We ran PET-MAD-S 1.6 (machine-learned potential) on BaHfInSi2 (Cmmm) (at 1.5 GPa) and found that its volume is 23.5 Å³/atom.

We ran DFT (PBEsol) on Mg1 N2 Sn1 (P3m1, no. 156) (on the lattice of MgGeN2) and found that its elastic constant C33 is 332.7 GPa, its elastic constant C44 is 22.62 GPa, its Poisson's ratio (Hill average) is 0.414, its longitudinal speed of sound in a polycrystal is 7.046 km/s, its transverse speed of sound in a polycrystal is 2.696 km/s and its elastic Debye temperature is 397.9 K.

We ran DFT (PBEsol) on C2 Ge2 Si3 Zr1 (R3m, no. 160) (remark: doubtful) and found that its density of states within about 0.2 eV of the Fermi level is 0.388 states/eV per atom.

As measured, TlSe (I4/mcm) has a Debye temperature of 180 K (tetragonal). We ran DFT-LDA on tetragonal TlSe and found that its elastic constant C44 is 16.55 GPa, its Poisson's ratio (Hill average) is 0.288, its longitudinal speed of sound in a polycrystal is 2.539 km/s, its transverse speed of sound in a polycrystal is 1.386 km/s and its elastic Debye temperature is 154.8 K.

When Co3PtSi4 (R3) (+1% uniaxial strain along [0001]) is calculated with GFN1-xTB (tight binding), the volume is 12.6 Å³/atom.

We ran DFT (PBE) on Co3 Fe2 Ni3 (P-4m2, no. 115) and found that its volume is 11.1 Å³/atom.

When Co1 S1 Sb1 (P2₁3, no. 198) (-2.4% biaxial strain in the (001) plane) is calculated with MACE-MPA-0+D3(BJ) (machine-learned potential), the lowest optical phonon at the zone centre (negative if imaginary) is 119.9 cm⁻¹.

We ran PET-OMat-S (machine-learned potential) on Co1 Ge1 Pt1 Si1 (P4mm, no. 99) and found that its shear modulus (Hill average) is 54.51 GPa, its Young's modulus (Hill average) is 148.0 GPa and its Poisson's ratio (Hill average) is 0.358.

We ran PET-OMAD-S (machine-learned potential) on Hf1 O4 Zr1 (P2₁, no. 4) (-1.6% biaxial strain in the (100) plane) and found that its volume is 11.2 Å³/atom.

We ran DFT (PBEsol) on rock-salt NbC (Fm-3m, no. 225) (+2.4% biaxial strain in the (001) plane, other dimensions held) and found that its density of states within about 0.2 eV of the Fermi level is 0.383 states/eV per atom, its mean Fermi velocity is 7.844 10⁵ m/s, its energy relative to the unstrained cell is 30.08 meV/atom and its mean in-plane stress, positive in tension is 17.44 GPa.

When NaLaSbI (P4/mmm) is calculated with PBE+D3, the formation energy is -1.31 eV/atom.

When Al2 B1 P3 (I-4m2, no. 119) is calculated with DFT (PBEsol), the volume is 17.2 Å³/atom.

We ran DFT (PBE) on As2 B4 P1 Sb1 (P-42m, no. 111) and found that its elastic constant C13 is 65.02 GPa, its elastic constant C33 is 250.3 GPa, its elastic constant C44 is 135.2 GPa, its Poisson's ratio (Hill average) is 0.149, its Vickers hardness (empirical estimate) is 17.58 GPa and its longitudinal speed of sound in a polycrystal is 7.529 km/s.

Experiment gives BaSi2 (P-3m1) a volume of 25.20 Å³/atom (diffraction). We ran DFT (PBE) on trigonal BaSi2 (P-3m1) and found that its volume is 25.5 Å³/atom.

When La2 O6 Sc1 Ti1 (Fm-3m, no. 225) is calculated with MACE-MPA-0 (machine-learned potential), the longitudinal speed of sound in a polycrystal is 6.399 km/s, the transverse speed of sound in a polycrystal is 2.910 km/s and the elastic Debye temperature is 417.4 K.

When Ga1 In3 Se4 (I422, no. 97) (+2.4% biaxial strain in the (110) plane) is calculated with DFT (PBEsol), the lattice constant a is 7.818 Å, the lattice constant c is 6.853 Å, the density is 5.793 g/cm³, the mean distance to the nearest neighbour is 2.797 Å, the shortest distance from Se to its first shell of neighbours is 2.624 Å and the longest distance from Se to its first shell of neighbours is 2.634 Å.

We ran DFT (PBE) on C3 Ge3 Sn2 (Pm, no. 6) and found that its density is 5.944 g/cm³, its mean distance to the nearest neighbour is 2.110 Å, its lattice constant a is 4.953 Å, its lattice constant b is 3.347 Å, its lattice constant c is 8.282 Å and its β of the conventional cell is 91.13 °.

When MgZnSn2O6 (R3) (+2.4% biaxial strain in the (0001) plane) is calculated with PBE+D3, the hole mass (harmonic mean over directions) is 2.081 m_e, the energy relative to the unstrained cell is 13.47 meV/atom and the mean in-plane stress, positive in tension is 7.363 GPa.

When Al1 B2 N3 (Cmcm, no. 63) is calculated with HSE06@PBE, the calculated band gap is 4.11 eV.

We ran r2SCAN meta-GGA on nitratine (NaNO₃) (at 6 GPa) (remark: doubtful) and found that its hole mass (harmonic mean over directions) is 6.320 m_e.

When Mn1 Sb2 Si1 (P3m1, no. 156) is calculated with r2SCAN meta-GGA, the density of states within about 0.2 eV of the Fermi level is 0.378 states/eV per atom, the mean Fermi velocity is 5.116 10⁵ m/s, the spin polarisation near the Fermi level is -29.43 % and the largest spin moment on one atom is 3.794 μB.

We ran DFT (PBEsol) on As1 Cu1 Mn2 Se4 (Cm, no. 8) (-2% biaxial strain in the (001) plane) and found that its volume is 22.1 Å³/atom.

When CsCl (Pm-3m) is measured, the volume is 35.04 Å³/atom (diffraction). We ran DFT (PBE) on α-CsCl (Pm-3m) and found that its volume is 37.0 Å³/atom.

We ran DFT (PBE) on Co9 Fe1 (Amm2, no. 38) (at 1.5 GPa) and found that its net magnetic moment is 1.69 μB/atom.